Computed values

According to PBE+D3(BJ), Al2B2N3As [R3m] has a mean atomic volume of 10.2 A^3/atom.

According to PET-MAD-S 1.6 (machine-learned potential), Ag₂SnSi [Pmn2₁] has a mean atomic volume of 19.9 A^3/atom.

According to GGA-PBEsol, Ga₅AlN₆ [P3m1] (-1% strain applied along the [11-20] axis) has a mean atomic volume of 11.2 A^3/atom.

According to GGA-PBE, HfMn₆Sn₆ [P6/mmm] (-0.75% biaxial strain parallel to (0001)) has a mean atomic volume of 17.2 A^3/atom.

According to GGA-PBE, NaLaZr₂O₆ [Fm-3m] has a mean atomic volume of 14.2 A^3/atom.

According to GGA-PBE, Ti3Nb2N5 [R-3m] (-2.4% biaxial strain in the (10-10) plane) has a mean atomic volume of 9.8 A^3/atom.

At the GGA-PBE level, α-MoSi₂ [I4/mmm] (+1% biaxial strain parallel to (110)) shows a mean atomic volume of 13.8 A^3/atom. Experiment gives unstrained MoSi2 (I4/mmm) a volume of 13.42 Å³/atom (diffraction).

According to GGA-PBE, MgAgB₂ [P-6m2] (at 6 GPa) has a mean atomic volume of 12.2 A^3/atom.

According to MACE-MPA-0 (machine-learned potential), Ba2ZrHfO6 [Fm-3m] has a mean atomic volume of 15.1 A^3/atom.

At the GGA-PBE level, YCo6Ge6 [Cmcm] shows a mean atomic volume of 13.6 A^3/atom.

According to GGA-PBEsol, MnFe₂Pt₄Ni₅ [P4mm] has a mean atomic volume of 12.5 A^3/atom.

According to SevenNet-0 (machine-learned potential), KBiTi2O6 [Fm-3m] (at 2 GPa) has a mean atomic volume of 11.9 A^3/atom.

According to r²SCAN, In3Ga4Sb2As5 [R3m] has a mean atomic volume of 27.0 A^3/atom.

At the r²SCAN level, Ta₂I [C2/m] shows a mean atomic volume of 21.4 A^3/atom.

According to GGA-PBEsol, Ca₂AgSn [Amm2] (+2.4% biaxial strain parallel to (100)) has a mean atomic volume of 28.1 A^3/atom.

At the AM05 level, PbSi5Ge6 [P3m1] shows a mean atomic volume of 23.0 A^3/atom.

According to MACE-MPA-0 (machine-learned potential), Zr₃TiO₈ [I-42m] (+1.5% biaxial strain parallel to (001)) has a mean atomic volume of 11.8 A^3/atom.

According to GGA-PBE, PbSiGe₂ [P3m1] (at 4.5 GPa) has a mean atomic volume of 25.1 A^3/atom.

According to GGA-PBEsol, Nb₇V [P2/m] (+0.8% strain applied along the [010] axis) has a mean atomic volume of 17.0 A^3/atom.

According to SevenNet-l3i5 (machine-learned potential), Cd4CCl4 [I4/mmm] has a mean atomic volume of 20.4 A^3/atom.

At the GGA-PBEsol level, PdNi₃GeSi₃ [Pm] shows a mean atomic volume of 12.9 A^3/atom.

At the GGA-PBE level, CdHfSi2O7 [C2] shows a mean atomic volume of 12.6 A^3/atom.

According to MACE-MPA-0 (machine-learned potential), PbSi₅C₃Ge₃ [P3m1] has a mean atomic volume of 17.1 A^3/atom.

At the LDA level, SnGe [F-43m] shows a mean atomic volume of 27.8 A^3/atom.